DFT results

Compound  Symmetry  Case  lab value  Functional  Remark  Result
RuO2  P42/mnm  (001) surface, 4.6 Å film  -  MACE-MPA-0 (machine-learned potential)  -  surface energy 1.7 J/m2
orthorhombic magnesium zinc lanthanum oxide MgZnLa$_4$O$_8$  Cmmm, No. 65  -  -  DFT-PBEsol  -  volume 13 Å³/atom
trigonal BaSi2  P-3m1  -  BaSi2 (Pnma): formation enthalpy -36.6 kcal/mol, or -0.529 eV/atom (298 K)  PET-OMAD-S (machine-learned potential)  -  formation energy -0.4 eV/atom
tetragonal indium aluminum phosphide In$_3$AlP$_4$  P$\bar{4}$m2, No. 115  neutral point defect P$_{In}$ (site 1 of 2), relative to the pure elements, supercell of 32 atoms  -  DFT-PBE  -  formation energy 2.2 eV
Zr2Fe  I4/mcm  neutral Fe vacancy, 24-atom cell  -  DFT (LDA)  -  density of states within about 0.4 eV of the Fermi level 1.181 states/eV per atom
cubic cobalt nickel silicide Co$_3$NiSi$_8$  Pm$\bar{3}$m, No. 221  -  -  DFT (LDA)  -  density of states within about 0.4 eV of the Fermi level 0.249 states/eV per atom
rhombohedral Pb$_2$SeTe(11$\bar{2}$0) surface  R$\bar{3}$m, No. 166  t$_{film}$ = 9.0 Å  -  LAK  -  electron affinity 3.6 eV
trigonal strontium cerium oxide SrCeO$_3$(11$\bar{2}$0) surface  P3m1, No. 156  t$_{film}$ = 5.7 Å  -  DFT-PBEsol  -  calculated band gap 1.9 eV
cubic Tc(0 0 1) surface  Fm$\bar{3}$m, No. 225  t$_{film}$ = 3.9 Å  -  PBE+rVV10L  doubtful: it includes the strain energy of another functional's geometry  surface energy 3.2 J/m2
cubic magnesium zinc aluminum oxide MgZnAl$_4$O$_8$  F$\bar{4}$3m, No. 216  -  -  rigid-ion Morse (force field)  -  volume 9 Å³/atom
orthorhombic titanium tantalum silicide TiTaSi$_4$(1 1 0) surface  F222, No. 22  t$_{film}$ = 8.3 Å  -  DFT-PBEsol  -  surface energy 2.7 J/m2
rhombohedral manganese sulfide MnS  R$\bar{3}$m, No. 166  point defect Cl$_{S}$, substituted fraction x = 1/14  -  LAK  doubtful  net spin moment of the cell 0.000 μB; largest spin moment on one atom 4.271 μB
stannite-type CZGS  -  neutral S vacancy (V_S), 32-atom cell, from the pure elements  -  PET-OMat-S (machine-learned potential)  -  formation energy 1.9 eV
β-Si$_3$N$_4$  P6$_3$/m, No. 176  -  Si3N4 (cubic spinel, Fd-3m): band gap 4.8 eV (powder, soft X-ray absorption and emission spectroscopy)  revPBE+D3  -  calculated smallest direct gap 4.508 eV
orthorhombic Nb$_2$AsP(0 1 0) surface  Imm2, No. 44  t$_{film}$ = 6.8 Å  -  RPBE  -  work function 4.5 eV
trigonal molybdenum chromium nitride Mo$_3$CrN$_4$  P$\bar{3}$m1, No. 164  point defect In$_{Cr}$, substituted fraction x = 1/4  -  DFT-r2SCAN  -  density of states within about 0.4 eV of the Fermi level 0.415 states/eV per atom; spin polarisation near the Fermi level -12.13 %; net spin moment of the cell 7.314 μB; largest spin moment on one atom 2.207 μB